- B2NP [P3m1], at a pressure of 16 GPa: DFT (PBEsol) (remark: without LO-TO splitting) highest-frequency Γ mode without LO–TO splitting 1010 1/cm
- La4Pd2Zn2BC [I4/mmm]: DFT (PBEsol) atomic volume 22.4 Å3/atom
- La-Y-Pd-Zn compound LaYPdZn [F-43m]: DFT (PBEsol) C44 21.00 GPa, direction-averaged ω_p 4.028 eV, directionally averaged resistivity–mean free path product 14.51 10⁻¹⁶ Ω m², Voigt-Reuss-Hill Poisson ratio ν_VRH 0.373, isotropic aggregate V_P 3.715 km/s, shear sound speed (polycrystalline) 1.671 km/s
- Sc3Ir3Rh3Al2Ga [Imm2]: DFT (PBEsol) calculated energy band gap 0.00 eV
- Ag-Pt-Cu compound AgPtCu4 [F-43m]: PET-OMAD-S (machine-learned potential) enthalpy of formation 0.00 eV per atom
- LaLuCu2O2Se2 [P4mm]: r2SCAN meta-GGA a-axis length 3.933 Å, length of lattice vector c 8.774 Å, crystallographic density D_x 7.721 g/cc, mean nearest-neighbour (NN) spacing 2.370 Å, shortest Lu–X distance (X in the first shell) 2.207 Å, longest Lu bond length in the first coordination shell 2.207 Å
- YSeF [Pnma]: HSE06 hybrid DFT calculated energy band gap 3.36 eV
- BaZnO2 [Cmcm]: HSE06 hybrid DFT atomic volume 15.6 Å3/atom [lab value: BaZnO2 (P3121): volume = 16.84 Å³/atom (diffraction)]
- K2NbAsO6 [Fm-3m]: PET-OMAD-S (machine-learned potential) bulk modulus B_0 176 GPa
- magnesium cadmium zinc selenide (MgCd2ZnSe4) [Pm], at a pressure of 2 GPa: DFT (PBEsol) lowest optical phonon frequency at Γ (imaginary shown as negative) 26.61 1/cm
- Mg-Nb-Ni compound MgNb2Ni3 [P4/mmm], -1.6% isotropic strain within the (001) plane: HSE06 hybrid DFT (remark: without LO-TO splitting) highest-frequency Γ mode without LO–TO splitting 289 1/cm
- scandium tantalate [C2/m]: DFT (PBEsol) (remark: doubtful) hole conductivity effective mass (directional harmonic mean) 6.941 m₀
- titanium tungsten antimonide (Ti5WSb2) [P-4m2]: DFT-LDA calculated energy band gap 0.00 eV
- thallium tin cadmium telluride (Tl2SnCd2Te4) [C2/m], constrained to the Tl2SnZn2Te4 lattice: PET-OMAD-S (machine-learned potential) (remark: without LO-TO splitting) highest-frequency Γ mode without LO–TO splitting 161 1/cm
- MgZnGeS4 [I-4]: optB88-vdW atomic volume 22.0 Å3/atom
- scandium aluminum nitride (ScAl4N5) [I-4m2]: PET-OMat-S+D3(BJ) (machine-learned potential) C44 99.32 GPa, Voigt-Reuss-Hill Poisson ratio ν_VRH 0.291, isotropic aggregate V_P 9.556 km/s, shear sound speed (polycrystalline) 5.185 km/s, Debye temperature Θ_D from the average sound velocity 770.9 K
- BaSr2ZrAl2O9 [P-3m1], +0.5% isotropic strain within the (0001) plane: PET-OMat-S (machine-learned potential) (remark: without LO-TO splitting) highest-frequency Γ mode without LO–TO splitting 739 1/cm
- barium radium telluride (BaRaTe6) [P-4]: mBEEF effective mass of electrons 0.60 m₀
- TiMo2CN2 [P3m1]: r2SCAN meta-GGA calculated energy band gap 0.00 eV
- Pb3MgGeTe5 [R3m]: HSE06 hybrid DFT calculated smallest valence-to-conduction band gap at the same k-point 1.013 eV, hole conductivity effective mass (directional harmonic mean) 0.144 m₀
- cesium lutetium telluride (CsLuTe2) [R-3m]: AM05 lowest optical phonon frequency at Γ (imaginary shown as negative) 52.95 1/cm
- AuCOBr [Pmn21], on the lattice of CuCOBr: HSE06+D3 lowest optical phonon frequency at Γ (imaginary shown as negative) -29.93 1/cm
- Cd2HgZnSe4 [Cm]: Stillinger-Weber (force field) atomic volume 26.5 Å3/atom
- AlGa3Sb3As [Pm]: TASK calculated energy band gap 0.59 eV
- Ca-Sc-Cu-Pb compound CaScCu2Pb2 [P-3m1]: MACE-MPA-0 (machine-learned potential) (remark: without LO-TO splitting) highest-frequency Γ mode without LO–TO splitting 182 1/cm
- scandium gallium nitride (ScGaN2) [R-3m], uniaxial strain ∥ [0001]: +2%: WC atomic volume 10.6 Å3/atom
- Nb8AsP7 [Cmm2], at a pressure of 6 GPa: N12 D(E) averaged from about 0.4 eV below to about 0.4 eV above E_F 0.221 states/eV per atom
- Ta-V-Fe-Ga compound TaVFe4Ga2 [I4/mmm]: MACE-MPA-0 (machine-learned potential) enthalpy of formation -0.17 eV per atom
- Ba2SrMgZn2Se6 [C2/m]: r2SCAN meta-GGA lowest optical phonon frequency at Γ (imaginary shown as negative) 50.24 1/cm, mean high-frequency relative permittivity 5.319, static refractive index n(0) averaged over directions 2.306
- gallium aluminum phosphide (Ga3AlP4) [R3m]: PET-OMAD-S+D3(BJ) (machine-learned potential) (remark: without LO-TO splitting) highest-frequency Γ mode without LO–TO splitting 453 1/cm
- TaNbCN [P-6m2]: DFT (PBEsol) C33 824.2 GPa, C44 149.2 GPa, Voigt-Reuss-Hill Poisson ratio ν_VRH 0.252, isotropic aggregate V_P 7.110 km/s, shear sound speed (polycrystalline) 4.096 km/s, Debye temperature Θ_D from the average sound velocity 609.7 K
- In4P3Sb [I-42m]: GFN1-xTB (tight binding) (remark: without LO-TO splitting) highest-frequency Γ mode without LO–TO splitting 337 1/cm